Simulation summary

With r2SCAN, we obtain for the (010) surface of TaIr8As23 in Pm a work function of 5.0 eV.

Calculations on a (01$\bar{1}$1) slab of EuGe2-type calcium disilicide with RPBE yield an adsorption energy of H by RPBE of -0.30 eV, an adsorption energy of N by RPBE of -0.48 eV and an adsorption energy of H less that of N by RPBE of 0.183 eV.

Calculations on GaNiNb$_{4}$ in No. 124 with r2SCAN yield a shear modulus of 105 GPa and a Young's modulus of 264 GPa.

Calculations on CaCu5 in P6/mmm with r2SCAN yield a density of 6.72 g/cm³, an energy above competing phases of -30 meV/atom, a cohesive energy of 3.71 eV/atom and a states at Fermi level of 0.38 per eV per atom.

With r²SCAN+U, we obtain for ordered Mn$_{3}$Ge$_{0.125}$Si$_{0.875}$O$_{4}$F$_{2}$ in No. 8 a net moment of 0.0 μB per atom.

With r2SCAN, we obtain for GaSmTe$_{2}$ in No. 166 (remark: 4f moments left out) a net moment of 0.0 μB per atom.

With r²SCAN+rVV10, we obtain for a (010) slab of Fe$_{5}$Na$_{3}$O$_{9}$ in No. 15 a surface energy of 0.8 J/m².

With r²SCAN+rVV10, we obtain for CuSb$_{3}$ in No. 166 a net moment of 0.0 μB per atom.

With PBEsol, we obtain for Zr$_{4}$InN$_{3}$ in No. 194 a shear modulus of 113 GPa and a Young's modulus of 281 GPa.

Calculations on Bi$_{5}$Ba$_{5}$O$_{13}$ in No. 5 with HSE06 with spin-orbit coupling yield an excess of the least direct gap over the band gap by HSE06 with spin-orbit coupling of 0.00 eV and a narrowing of HSE06's band gap by spin-orbit coupling of 0.08 eV.

With r2SCAN, we obtain for warwickite-type MgGaO$_{4}$B a volume of 9 Å³ per atom.

Calculations on SnCdLi$_{2}$S$_{4}$ in No. 31 with HSE06+D3 yield an energy of formation of -1.0 eV per atom.

Calculations on Ga$_{2}$Ba$_{4}$NaB$_{8}$O$_{18}$Br$_{3}$ in No. 102 with r2SCAN yield a density of 4.25 g/cm³, an energy above competing phases of -14 meV/atom and a cohesive energy of 6.01 eV/atom.

Calculations on AlNi$_{2}$Na in No. 194 with r2SCAN yield a volume of 18 Å³ per atom.

Calculations on a (010) slab of NiGeSb in No. 61 with RPBE yield an adsorption energy of H by RPBE of 0.30 eV, an adsorption energy of OH by RPBE of 0.08 eV and an adsorption energy of H less that of OH by RPBE of 0.22 eV.

Calculations on manganese diphosphide in No. 58 with r2SCAN yield a bulk modulus of 115 GPa.

Calculations on Co$_{6}$Ba$_{7}$O$_{19}$ in No. 12 with r2SCAN yield a density of 6.37 g/cm³, an energy above competing phases of 43 meV/atom and a cohesive energy of 5.08 eV/atom.

Calculations on calcium telluride in No. 194 with r²SCAN+rVV10 yield a volume of 32 Å³ per atom. Experimentally, CaTe (Fm-3m) has a volume of 31.93 Å³/atom (diffraction).

With r2SCAN, we obtain for PdY$_{2}$Tb in No. 62 (remark: 4f moments left out) a largest atomic moment of 0.08 μB, a magnetisation of 0.07 T and a size of the spin polarisation at Fermi level of 4 %.

Calculations on Ta5Se2 in I4/mmm (scheme: MBD-FI, parts: layers) with HSE06+MBD-FI (on r²SCAN+rVV10's structures) yield an exfoliation energy in HSE06+MBD-FI of 40.1 meV/Å².

Calculations on Y6Bi17WO36 in P1 with r2SCAN yield an energy of formation of -1.9 eV per atom.

With r2SCAN, we obtain for Y$_{4}$BBr$_{5}$ in No. 12 an energy of formation of -1.6 eV per atom.

With r²SCAN+D4, we obtain for GeAs2Te4 in R-3m an energy of formation of 0.0 eV per atom.

Calculations on a (110) slab of half-Heusler SnCoNb with r2SCAN (remark: on (110), N next to Co and Nb, H to Co) yield a barrier to splitting adsorbed NH3 in r2SCAN of 0.45 eV and a transition-state energy for splitting NH3 in r2SCAN of -0.92 eV.